DFT results

Q: What does isotropic Eliashberg theory in PBEsol give for Zr3Nb4Zn (P4/mmm)?
A: The superconducting Tc within the isotropic approximation to Eliashberg theory is 8.7 K.

Task: estimate the r2SCAN+rVV10 result for LiNbNi2Bi2 (I-42d).
Answer: density ρ 9.56 g/cm^3 and cohesive energy of the solid 4.13 eV/atom

Q: What does r2SCAN+rVV10 give for thallium bismuth sulfide (Fd-3m, #227)?
A: The CBM effective mass is 0.18 m₀.

Task: estimate the r2SCAN result for LiP4 (C2/m, #12).
Answer: formation enthalpy -0.2 eV/atom

Task: estimate the r2SCAN+rVV10 result for ZnBr3Cl (P21/m).
Answer: total magnetic moment per atom 0.0 Bohr magnetons per atom

Q: What does r2SCAN give for FeLi4Sb2 (P4222, #93)?
A: The total magnetic moment per atom is 0.0 Bohr magnetons per atom.

Task: estimate the r2SCAN result for Be4ZnS5 (Cm, #8).
Answer: density ρ 2.83 g/cm^3, energy relative to competing phases 18 meV/atom and cohesive energy of the solid 4.30 eV/atom

Task: estimate the linear response in PBEsol result for AlGaLi (Cmmm, #65).
Answer: electron-phonon interaction constant λ 0.51

Task: estimate the HSE06 result for Ge4Te3I2 (Cm, #8).
Answer: theoretical bandgap 1.3 eV

Q: What does r2SCAN+rVV10 give for CaBe2Si2 (I4/mmm)?
A: The total magnetic moment per atom is 0.0 Bohr magnetons per atom.

Q: What does r2SCAN give for Ga6Ge2SiS3 (I-42d, #122)?
A: The formation enthalpy is -0.4 eV/atom.

Task: estimate the r2SCAN+rVV10 result for ZrHfAsBr2 (P3m1, #156).
Answer: fraction of incident solar radiation absorbed by a flat surface 54 %, −Re(ε)/Im(ε) at a wavelength of 633 nm 0.00 and reflectance (633 nm) 30 %

Q: What does a calculation of effective masses (r2SCAN on HSE06's structure, without spin-orbit coupling) give for SnSiO4 (Cmmm, #65)?
A: The hole effective mass in the lightest direction is 1.34 m₀, the highest hole effective mass in any crystal direction is 1.68 m₀, the energy separation between the highest and second-highest valence bands at the VBM k-point is 0.89 eV, the minimum energy separation to the next conduction band for states near the CBM is 3.64 eV and the smallest energy separation to the next band among states near the valence band maximum is 0.68 eV.

Task: estimate the r2SCAN result for Mo2HgLaO8 (P-1, #2).
Answer: formation enthalpy -2.3 eV/atom

Task: estimate the r2SCAN result for SnBe2S4 (I-4, #82).
Answer: formation enthalpy -0.8 eV/atom

Task: estimate the PBEsol result for NiYbPF (P4/nmm, #129).
Answer: resistivity of a square wire of width 8 nm at 300 K 29.0 uOhm cm

Q: What does rev-vdW-DF2 give for GeBr2 (P-3m1)?
A: The density ρ is 4.38 g/cm^3 and the energy relative to competing phases is -105 meV/atom.

Task: estimate the r2SCAN result for B2 GaNi (Pm-3m, #221).
Answer: slope of wavenumber versus pressure for the highest mode at the Brillouin zone centre 3.00 cm⁻¹ per GPa, Grüneisen parameter γ of the highest Γ-point mode 2.47, γ_min for Γ-point modes with ω > 50 cm⁻¹ 2.47, hydrostatic bulk modulus 177 GPa and ω_max(Γ) without LO-TO splitting 214 cm⁻¹

Task: estimate the r2SCAN result for niccolite (nickel arsenide).
Answer: volume 14 Å3/atom
Experimentally, it has a volume of 14.07 Å³/atom (diffraction).

Q: What does r2SCAN give for InPd2Mg2 (P4/mbm, #127)?
A: The formation enthalpy is -0.6 eV/atom.

Task: estimate the r2SCAN result for Au2PdLi2 (R-3m, #166).
Answer: formation enthalpy -0.4 eV/atom

Q: What does r2SCAN give for LiBO2 (I-42m)?
A: The electronic part of the relative permittivity (εel) is 2.00.

Task: estimate the r2SCAN+D4 result for GaSiS (R-3m).
Answer: smallest energy separation to the next band among states near the valence band maximum 0.00 eV, hole effective mass in the lightest direction 0.31 m₀, highest hole effective mass in any crystal direction 0.64 m₀, energy separation between the highest and second-highest valence bands at the VBM k-point 0.04 eV and average in-plane mh* 0.64 m₀

Task: estimate the r2SCAN result for Al5Mo (P6322, #182).
Answer: ω_max(Γ) without LO-TO splitting 420 cm⁻¹, frequency of the lowest-lying optical mode 153 cm⁻¹ and rms vibrational wavenumber 271 cm⁻¹

Q: What does PBEsol give for Al4Ni2Li (P4/mmm, #123)?
A: The minimum eigenvalue of the electron-phonon resistivity tensor ρe-ph at 300 K is 5.63 uOhm cm, the ratio of the largest to the smallest principal resistivity is 1.12, the phonon-limited electrical resistivity at 77 K from the Ziman formula is 0.59 uOhm cm, the phonon-limited temperature coefficient of resistivity α (300 K) is 0.40 % per K, the Drude relaxation time at 300 K is 16.3 fs and the ħω_p (PBEsol) is 7.17 eV.

Task: estimate the r2SCAN result for dicalcium nitride (P-3m1, #164).
Answer: minimum plasma energy over polarizations 0.91 eV, fraction of incident solar radiation absorbed by a flat surface 66 % and luminous transmittance in daylight (200 nm film) 6 %

Task: estimate the r2SCAN+D4 result for TaNbO5 (P-1).
Answer: volume 12 Å3/atom

Q: What does r2SCAN+D4 give for antimonyl chloride (P21/m, #11)?
A: The formation enthalpy is -1.3 eV/atom.
In the lab, SbOCl (P21/c) shows a formation enthalpy of -374 kJ/mol, or -1.292 eV per atom.

Q: What does PBEsol give for Pd3Ca2Si (R-3m, #166)?
A: The electrical resistivity at 300 K is 12 uOhm cm.

Task: estimate the HSE06 result for Sr3Ga2Se6 (C2/c).
Answer: theoretical bandgap 3.1 eV

Q: What does r2SCAN+rVV10 give for Cd4PI5 (Pmm2)?
A: The volume is 37 Å3/atom.

Task: estimate the isotropic Eliashberg theory in PBEsol result for MoTi3C4 (Pm-3m, #221).
Answer: superconducting Tc within the isotropic approximation to Eliashberg theory 8.0 K